DFT results

AlIn3N3As (Pmm2) | DFT-HSE06 (remark: without LO-TO splitting) | top optical phonon: 567 cm⁻¹
Ir6SiGe (I-42m), +1.5% [001] uniaxial strain | DFT-PBEsol (remark: without LO-TO splitting) | top optical phonon: 398 cm⁻¹
SnLu2CaO6 (R3) | SevenNet-0 (machine-learned potential) (remark: without LO-TO splitting) | top optical phonon: 591 cm⁻¹
HfNiCuSi2 (I-4m2) | HISS (remark: without LO-TO splitting) | top optical phonon: 534 cm⁻¹
zinc gallium selenide (ZnGa2Se4) (P-42m) | MACE-MPA-0 (machine-learned potential) (remark: without LO-TO splitting) | top optical phonon: 236 cm⁻¹ [experimental value: ZnGa2Se4 (alloy, I-42m): highest zone-centre phonon = 265.3 cm⁻¹ (Raman)]
Ni2PdSn (P63/mmc) | DFT-PBEsol (remark: without LO-TO splitting) | top optical phonon: 256 cm⁻¹
high-temperature hexagonal barium aluminate, +1.5% [0001] uniaxial strain | DFT-PBEsol (remark: without LO-TO splitting) | top optical phonon: 931 cm⁻¹
CdCu6Si (P-6m2) | DFT-PBEsol (remark: without LO-TO splitting) | top optical phonon: 257 cm⁻¹
chalcopyrite magnesium silicon phosphide, at the lattice parameters of CdSiP2 | DFT-r2SCAN (remark: without LO-TO splitting) | top optical phonon: 467 cm⁻¹
WMo2Se2Te4 (P3m1), -1% biaxial strain in the (0001) plane | r²SCAN+rVV10 (remark: without LO-TO splitting) | top optical phonon: 297 cm⁻¹
Ag2TeBr6 (R-3) | r²SCAN+D3(BJ) (remark: without LO-TO splitting) | top optical phonon: 180 cm⁻¹
Al3Ga5N8 (P3m1) | DFT-r2SCAN (remark: without LO-TO splitting) | top optical phonon: 847 cm⁻¹
SnIrTe4 (C2/m), +3% [001] uniaxial strain | DFT-PBEsol (remark: without LO-TO splitting) | top optical phonon: 169 cm⁻¹
MoTaS3Se (P3m1) | r²SCAN+D3(BJ) (remark: without LO-TO splitting) | top optical phonon: 452 cm⁻¹
B1 gallium arsenide | PET-MAD-S 1.6 (machine-learned potential) (remark: without LO-TO splitting) | top optical phonon: 114 cm⁻¹ [experimental value: GaAs (F-43m): highest zone-centre phonon = 268.2 cm⁻¹ (far-infrared ellipsometry)]
NbSe2Cl2 (C2/m) | rVV10 (remark: without LO-TO splitting) | top optical phonon: 328 cm⁻¹
In2Al2PAsSb2 (Fmm2), [100] axis strained by +2%, remaining dimensions unchanged | PET-OMat-S (machine-learned potential) (remark: without LO-TO splitting) | top optical phonon: 330 cm⁻¹
Zn7HgTe8 (P3m1) | DFT-r2SCAN (remark: without LO-TO splitting) | top optical phonon: 200 cm⁻¹
Cu2Cs2Cl2IBr (Amm2), +1.5% [001] uniaxial strain | DFT-PBEsol (remark: without LO-TO splitting) | top optical phonon: 253 cm⁻¹
Ge2S3 (R-3), +2% [0001] uniaxial strain | rVV10 (remark: without LO-TO splitting) | top optical phonon: 275 cm⁻¹
CdCuOS (P4/nmm) | DFT-HSE06 (remark: doubtful: it relaxed to a cell whose proportions differ from the given one's by over 8%; without LO-TO splitting) | top optical phonon: 618 cm⁻¹
InCuIrZr (F-43m) | DFT-PBEsol (remark: without LO-TO splitting) | top optical phonon: 189 cm⁻¹
Cs2LiAuF6 (I4/mmm) | DFT-r2SCAN (remark: without LO-TO splitting) | top optical phonon: 595 cm⁻¹
Pt3YP (P4mm), biaxially strained by -1% in the (001) plane | DFT-PBEsol (remark: without LO-TO splitting) | top optical phonon: 457 cm⁻¹
magnesium sesquicarbide (Mg2C3) (C2/m), +2.4% [001] uniaxial strain | DFT-r2SCAN (remark: without LO-TO splitting) | top optical phonon: 1729 cm⁻¹
Cu9Au2Pd (P-3m1) | DFT-r2SCAN (remark: without LO-TO splitting) | top optical phonon: 231 cm⁻¹
fluorine (F) (P6_3/m), external pressure of 1 GPa | DFT (LDA) (remark: without LO-TO splitting) | top optical phonon: 974 cm⁻¹
La2YLuO6 (P21/c) | MACE-MPA-0+D3(BJ) (machine-learned potential) (remark: without LO-TO splitting) | top optical phonon: 606 cm⁻¹
InGeSbS (P3m1) | rev-vdW-DF2 (remark: without LO-TO splitting) | top optical phonon: 251 cm⁻¹
scandium aluminate (ScAlO3) (R-3) | DFT-PBEsol (remark: without LO-TO splitting) | top optical phonon: 690 cm⁻¹
Mo3WTa2 (Amm2) | EAM (force field) (remark: without LO-TO splitting) | top optical phonon: 245 cm⁻¹
Zn4MgS5 (I-4) | DFT-r2SCAN (remark: without LO-TO splitting) | top optical phonon: 363 cm⁻¹